Calculated properties

Calculations on YScSe2 in R-3m with MS-B86bl yield a cell volume per atom of 22.3 A^3/atom.
Calculations on Ta2Mo2CN in Pm with r²SCAN yield a cell volume per atom of 13.0 A^3/atom.
Calculations on Zr2As2S in I4/mmm with PBEsol yield a cell volume per atom of 31.3 A^3/atom.
Calculations on Pb5SnS5Se in P3m1 (+1.2% equibiaxial strain in (0001)) with AM05 yield a cell volume per atom of 26.2 A^3/atom.
With r²SCAN, we obtain for CaIn3 in Pm-3m a cell volume per atom of 25.7 A^3/atom.
With optB88-vdW, we obtain for K2TlAsCl6 in R3 (-0.8% biaxial strain in the (11-20) plane) a cell volume per atom of 31.1 A^3/atom.
With B3LYP, we obtain for PbB2GeO6 in R-3 a cell volume per atom of 11.4 A^3/atom.
Calculations on Ti2Tl in I4/mmm with rSCAN yield a cell volume per atom of 18.7 A^3/atom.
Calculations on Cd2STe in Pmn21 (at 0.5 GPa) with LDA yield a cell volume per atom of 28.0 A^3/atom.
With GFN1-xTB (tight binding), we obtain for GeSi2 in I-4m2 (uniaxial [001] strain of +1.2%) a cell volume per atom of 22.8 A^3/atom.
Calculations on PbSn4SeTe4 in I4mm (+1% equibiaxial strain in (100)) with MACE-MPA-0 (machine-learned potential) yield a cell volume per atom of 32.8 A^3/atom.
Calculations on BaLi2AgZn in I4mm with HSE06 yield a cell volume per atom of 26.1 A^3/atom.
With rVV10, we obtain for SBr in Aea2 (2 GPa) (remark: doubtful: it relaxed to a cell whose proportions differ from the given one's by over 8%) a cell volume per atom of 25.4 A^3/atom. Experiment gives SBr (Aea2) at ambient pressure a volume of 30.02 Å³/atom (diffraction).
Calculations on Sr2Ca2Bi2S in I4/mmm with PET-OMat-S (machine-learned potential) yield a cell volume per atom of 34.5 A^3/atom.
Calculations on Ga4N3As in P3m1 with r2SCAN+SOC yield a cell volume per atom of 13.8 A^3/atom.
Calculations on Lu4S3O4 in Amm2 with SevenNet-0+D3(BJ) (machine-learned potential) yield a cell volume per atom of 15.6 A^3/atom.